Calculated properties

Ga₂Al₂P₃Sb [R3m, rhombohedral] by r2SCAN → formation energy from the elements -0.45 eV atom⁻¹
NaCl-type ThN by CHGNet 0.3.0 (machine-learned potential) → V/N 17.3 Å³/atom; vs experimental value: volume 17.01 Å³/atom (diffraction)
La₂NTeF [C2/m, monoclinic] by PBEsol → V/N 22.7 Å³/atom
YScO₄ [Cm, monoclinic], +1% equibiaxial strain in (001) by HSE06 → maximum distance from O to its first-shell neighbors 2.260 Å, lattice strain Δd/d_0 of the (001) planes -0.994 %
GeSnS₂Te₂ [P3̄m1, trigonal], cell parameters taken from HfSnS₂Te₂ by r2SCAN+D3(BJ) → optical reflectance for 589 nm light 33.76 %, optical constant n at 589 nm 2.847, imaginary refractive index (589 nm) 1.546, optical constant n at 193 nm 1.260, imaginary refractive index (193 nm) 2.261
CrSn2O6 [P42/mnm], -1.6% uniaxial strain along [110] by HSE06 → net spin moment 0.22 μB/atom
Ta₇Pt₆ [R3̄m, rhombohedral], ε_[112̄0] = -0.5%, uniaxial by EAM (force field) → energy relative to the unstrained structure 0.192 meV atom⁻¹, uniaxial stress σ (positive in tension) -0.700 GPa
La₄Ga₃FeO₁₂ [P1̄, triclinic] by PBEsol → net spin moment 0.25 μB/atom